Calculated properties

We ran HSE06 on triclinic bismuth niobate in P-1 and found that its V/N is 14 Å³ per atom. Experiment gives it a volume of 13.55 Å³/atom (diffraction). We ran a search for hops corrected in HSE06 (with a learned potential, which alone relaxed some or all structures) on rhombohedral Ba2NdSbO6 in R-3 (ion: Cu, by: interstitial, directions: 1) and found that its lowest barrier to long-range interstitial Cu migration with the HSE06 hybrid functional is 1.255 eV. We ran r2SCAN on the (110) surface plane of monoclinic ZrTa11Si24 in C2 and found that its E_surf is 2.1 J m⁻². When monoclinic Sr2MgAg2 in C2/c is calculated with r2SCAN, the V/N is 29 Å³ per atom. We ran r2SCAN on hexagonal ordered ScMg1.5Hg1.5 in P63/mcm and found that its V/N is 23 Å³ per atom. We ran r2SCAN+U on monoclinic TmV3O9 in C2/c and found that its mass density is 3.35 g cm⁻³ and its ΔE vs. competing phases is 30 meV atom⁻¹. When the (100) surface of InGa3Sb4 in P-43m is calculated with r2SCAN+rVV10, the E_surf is 0.8 J m⁻². We ran HSEsol on chalcopyrite AGSe in I-42d and found that its V/N is 24 Å³ per atom. Experiment gives it a volume of 24.42 Å³/atom (diffraction). We ran the study of adsorption in HSE06+D4 (starting from r2SCAN's structures) on the (10-12) surface plane of trigonal SmCrTeO6 in P-31c and found that its E_ads of CO (HSE06+D4) is -0.73 eV. When interstitial He in Sr2InRuO6 in P21/c is calculated with r2SCAN, the binding energy of an extra helium atom to the host lattice is -1.50 eV. We ran HSE06 on monoclinic Bi3SbS6 in P21/m and found that its calculated band-gap energy is 1.5 eV. When monoclinic Ta2Te3 in C2/m is calculated with r2SCAN+D4, the bulk modulus is 39 GPa.